First-principles data

r²SCAN+D4 run on NbBiO4 (Pnna) finished: lattice parameter a = 5.688 Å, unit-cell edge length b = 11.685 Å, unit-cell edge length c = 4.998 Å; vs experiment: a = 5.683, b = 11.717, c = 4.985 Å (diffraction, on the paper's own axes)
r²SCAN+rVV10 run on D024 Ni3Ti finished: lattice parameter a = 5.037 Å, unit-cell edge length c = 8.211 Å; vs experiment: a = 5.109, c = 8.319 Å (D0_24, 74.77 at.% Ni)
DFT-LDA run on ZrCuCsS3 (Cmcm) finished: lattice parameter a = 3.693 Å, unit-cell edge length b = 14.975 Å, unit-cell edge length c = 9.630 Å; vs experiment: a = 3.781 Å (single crystal, 293 K, single-crystal X-ray diffraction, on the paper's own axes)
revPBE+D3 run on spinel Co2ZnO4 finished: lattice parameter a = 8.112 Å; vs experiment: a = 8.047 Å (spinel)
vdW-DF3-opt2 run on Y2C electride (R-3m) finished: lattice parameter a = 3.579 Å, unit-cell edge length c = 18.187 Å; vs experiment: a = 3.625, c = 17.964 Å (diffraction)
DFT (PBEsol) run on chalcopyrite ZnSnP2 (I-42d) finished: lattice parameter a = 5.621 Å, unit-cell edge length c = 11.281 Å; vs experiment: a = 5.652, c = 11.305 Å (chalcopyrite, 298 K)
DFT (r2SCAN) run on CuBaTeF (P4/nmm) finished: lattice parameter a = 4.419 Å, unit-cell edge length c = 9.428 Å; vs experiment: a = 4.43, c = 9.371 Å (cell quoted from ICSD entry 245624)
optB86b-vdW run on KBO2 (R-3c) finished: lattice parameter a = 12.799 Å, unit-cell edge length c = 7.124 Å; vs experiment: a = 12.76, c = 7.34 Å (X-ray diffraction)
r²SCAN+D3 run on rock-salt MgS (Fm-3m) finished: lattice parameter a = 5.170 Å; vs experiment: a = 5.19 Å (NaCl, 298 K)
HSEsol run on B2 GaRh finished: lattice parameter a = 2.974 Å; vs experiment: a = 3.006 Å (B2)
rVV10 run on Ti5Ge3 (P63/mcm) finished: lattice parameter a = 7.609 Å, unit-cell edge length c = 5.229 Å; vs experiment: a = 7.537, c = 5.223 Å (Mn5Si3 type, X-ray diffraction)
r²SCAN0 run on α-VIr (Cmmm) finished: lattice parameter a = 5.727 Å, unit-cell edge length b = 6.707 Å, unit-cell edge length c = 2.825 Å; vs experiment: a = 5.791, b = 6.756, c = 2.796 Å (diffraction, on the paper's own axes)
r²SCANh run on Os2La (P63/mmc) finished: lattice parameter a = 5.312 Å, unit-cell edge length c = 9.362 Å; vs experiment: a = 5.419, c = 9.083 Å (MgZn2 type (C14))
HSE06+D3 run on PdSe (P42/mbc) finished: lattice parameter a = 11.482 Å, unit-cell edge length c = 6.944 Å; vs experiment: a = 11.565, c = 6.998 Å (153 K, diffraction)
DFT-LDA run on C15 Co2Hf (Fd-3m) finished: lattice parameter a = 6.700 Å; vs experiment: a = 6.896 Å (C15, 298 K)
DFT (PBE) run on BaZnP2O7 (P-1) finished: lattice parameter a = 5.377 Å, unit-cell edge length b = 7.612 Å, unit-cell edge length c = 7.666 Å, interaxial angle alpha = 102.79 deg, β = 93.55 deg, unit cell angle ∠(a, b) = 94.00 deg
RPBE run on H3PO4 (P21/c) (remark: it relaxed far from the starting structure) finished: lattice parameter a = 6.112 Å, unit-cell edge length b = 5.004 Å, unit-cell edge length c = 13.676 Å, β = 95.71 deg
RPBE run on Th7Rh3 (P63mc) finished: lattice parameter a = 10.101 Å, unit-cell edge length c = 6.350 Å; vs experiment: a = 10.031, c = 6.287 Å (D102)
revPBE run on chalcopyrite CdSnAs2 (I-42d) finished: lattice parameter a = 6.270 Å, unit-cell edge length c = 12.276 Å; vs experiment: a = 6.092 Å (chalcopyrite, X-ray diffraction)
vdW-DF-cx run on rocksalt DyAs finished: lattice parameter a = 5.745 Å; vs experiment: a = 5.78 Å (diffraction)
MS2 run on CdCl2-type NiCl2 finished: lattice parameter a = 3.467 Å, unit-cell edge length c = 18.535 Å; vs experiment: a = 3.48 Å
AM05 run on Fe3P (I-4) finished: lattice parameter a = 8.875 Å, unit-cell edge length c = 4.311 Å; vs experiment: a = 9.102, c = 4.459 Å (295 K, powder X-ray diffraction)
B3LYP run on orthorhombic Cu3YBa2O7 finished: lattice parameter a = 3.864 Å, unit-cell edge length b = 3.894 Å, unit-cell edge length c = 12.011 Å; vs experiment: a = 3.814, b = 3.881, c = 11.639 Å (diffraction, on the paper's own axes)
HSEsol run on cubic CaTiO3 (Pm-3m) finished: lattice parameter a = 3.815 Å; vs experiment: a = 3.81 Å (perovskite (E2_1), indexed as cubic perovskite type)